compound; space group; expt.; method; remark; magnetization M [Bohr magnetons per atom]
CsCaBi intermetallic; P4/nmm, #129; -; r2SCAN+rVV10; -; 0.00
TiTl2TeO6; R3, #146; -; rev-vdW-DF2; -; 0.00
NbS2Cl2; P-1; -; r2SCAN+rVV10; -; 0.00
sodium bismuth tantalum oxide Na2BiTaO6; R3, #146; -; r2SCAN+rVV10; -; 0.00
beta-vanadyl phosphate; -; -; r2SCAN+rVV10; -; 0.00
yttrium iridium iodide Y2Ir2I; P-6m2, #187; -; PBE; -; 0.00
TbRhSn intermetallic; P-62m, #189; -; r2SCAN; 4f moments left out; 0.00
calcium-ferrite-type CaGa2O4; -; -; r2SCAN; -; 0.00
zinc-blende magnesium selenide; -; -; r2SCAN+rVV10; -; 0.00
Ni2TbB5C; Amm2, #38; -; PBEsol; 4f moments left out; 0.00
double perovskite ZrMgLa2O6; -; -; r2SCAN; -; 0.00
NaCl-type zinc sulfide; -; -; PBE; -; 0.00
SrAl2O4 (strontium aluminate); Pnma, #62; -; r2SCAN; -; 0.00
ZrGa2Al intermetallic; P4/mmm, #123; -; r2SCAN; -; 0.00
ordered Rb0.5K0.5SiH3; R3m, #160; -; PBE; -; 0.00
strontium cerium nitride SrCeN2; R-3m, #166; -; r2SCAN+rVV10; -; 0.00
copper zinc scandium sulfide Cu4Zn2Sc2S7; P3m1, #156; -; r2SCAN; -; 0.00
actinium platinum phosphide AcPtP; I41md, #109; -; r2SCAN; -; 0.00
Rh2GeSb; P21/c, #14; -; r2SCAN; -; 0.00
Cu3Ga4Al intermetallic; R-3m, #166; -; r2SCAN; -; 0.00
europium ruthenium arsenide EuRu2As2; I4/mmm, #139; saturation moment per atom 1.352 μB (polycrystal, 2 K, SQUID magnetometry in 10 kOe); r2SCAN; -; 1.38
Hf2InSbO8; Pc, #7; -; r2SCAN; -; 0.00
anti-NiAs-type rhodium monoboride; -; -; r2SCAN; -; 0.00
cubic double perovskite AlSr2SbO6; -; -; r2SCAN+rVV10; -; 0.00
monoclinic sodium carbonate; -; -; r2SCAN; -; 0.00
Pd3Pb4 intermetallic; P-3m1, #164; -; r2SCAN+rVV10; -; 0.00
ScV2Al20 intermetallic; Fd-3m, #227; -; BEEF-vdW; -; 0.00
BaPoO3; R-3, #148; -; r2SCAN; -; 0.00
radium bismuth nitride Ra3BiN; Pm-3m, #221; -; r2SCAN+rVV10; -; 0.00
PON (phosphorus oxynitride); P2221, #17; -; r2SCAN; -; 0.00
Hg2PCl2; C2/m, #12; -; r2SCAN; -; 0.00
Ba3YB3N6; R-3m; -; PBE; -; 0.00